First-principles data

1. Mn5CaAs4 (C2/m, #12): r2SCAN maximum magnetic moment on an individual atom 4.43 μB, volume magnetization μ0M 0.00 T, energy advantage of parallel spin alignment over the best alternative arrangement -332 meV per magnetic atom
2. RhH (P42/mmc): PBEsol (remark: the magnetic order is undecided) maximum magnetic moment on an individual atom 0.27 μB, volume magnetization μ0M 0.25 T, modulus of the electron spin polarization P(EF) 8 %, energy advantage of parallel spin alignment over the best alternative arrangement 2 meV per magnetic atom
3. FeP3 (Pnma, #62): r2SCAN maximum magnetic moment on an individual atom 0.85 μB, volume magnetization μ0M 0.00 T, modulus of the electron spin polarization P(EF) 0.0 %, energy advantage of parallel spin alignment over the best alternative arrangement -15 meV per magnetic atom
4. C1b NiMnSb: r2SCAN maximum magnetic moment on an individual atom 3.88 μB, volume magnetization μ0M 0.93 T, modulus of the electron spin polarization P(EF) 56 %, energy advantage of parallel spin alignment over the best alternative arrangement 162 meV per magnetic atom [observed: ordered moment = 3.85 μB (for Mn, XMCD sum rules), saturation magnetisation = 0.842 T (C1_b half-Heusler)]
5. FeMnLi2O4 (I-4m2, #119): r2SCAN+U (remark: the magnetic order is undecided) maximum magnetic moment on an individual atom 3.90 μB, volume magnetization μ0M 0.00 T
6. AlRuFe2 (F-43m, #216): r2SCAN maximum magnetic moment on an individual atom 2.92 μB, volume magnetization μ0M 1.36 T, modulus of the electron spin polarization P(EF) 58 %, energy advantage of parallel spin alignment over the best alternative arrangement 31 meV per magnetic atom
7. Al3Ni2Yb (P6/mmm, #191): r2SCAN maximum magnetic moment on an individual atom 0.30 μB, volume magnetization μ0M 0.00 T, modulus of the electron spin polarization P(EF) 0.0 %, energy advantage of parallel spin alignment over the best alternative arrangement -12 meV per magnetic atom
8. MnV (Pm-3m, #221): r2SCAN maximum magnetic moment on an individual atom 2.62 μB, volume magnetization μ0M 0.09 T, modulus of the electron spin polarization P(EF) 6 %
9. Th3P4-type Pa3As4: r2SCAN maximum magnetic moment on an individual atom 0.73 μB, volume magnetization μ0M 0.21 T, modulus of the electron spin polarization P(EF) 87 %
10. Bi2Rh2Sr (I4/mmm, #139): r2SCAN (remark: the magnetic order is undecided) maximum magnetic moment on an individual atom 0.40 μB, volume magnetization μ0M 0.09 T, modulus of the electron spin polarization P(EF) 4 %, energy advantage of parallel spin alignment over the best alternative arrangement 1 meV per magnetic atom
11. CdAuNb6 (Pm-3, #200): r2SCAN (remark: the magnetic order is undecided) maximum magnetic moment on an individual atom 0.15 μB, volume magnetization μ0M 0.13 T, modulus of the electron spin polarization P(EF) 0.0 %, energy advantage of parallel spin alignment over the best alternative arrangement 1 meV per magnetic atom
12. Bi2TcZr3Hf3 (P-62m, #189): r2SCAN (remark: the magnetic order is undecided) maximum magnetic moment on an individual atom 0.07 μB, volume magnetization μ0M 0.02 T, modulus of the electron spin polarization P(EF) 25 %
13. Tc4LaCaSi4 (P4/nmm, #129): r2SCAN (remark: the magnetic order is undecided) maximum magnetic moment on an individual atom 0.75 μB, volume magnetization μ0M 0.04 T, modulus of the electron spin polarization P(EF) 5 %, energy advantage of parallel spin alignment over the best alternative arrangement 0.0 meV per magnetic atom
14. MoLi3F6 (P21/c, #14): r2SCAN+U (remark: the magnetic order is undecided) maximum magnetic moment on an individual atom 1.74 μB, volume magnetization μ0M 0.33 T, energy advantage of parallel spin alignment over the best alternative arrangement 0.0 meV per magnetic atom
15. Ru2Sc3Lu3 (C2, #5): r2SCAN maximum magnetic moment on an individual atom 0.11 μB, modulus of the electron spin polarization P(EF) 16 %
16. Mn2BiLaO6 (R3, #146): r2SCAN maximum magnetic moment on an individual atom 3.64 μB, volume magnetization μ0M 0.77 T, energy advantage of parallel spin alignment over the best alternative arrangement 25 meV per magnetic atom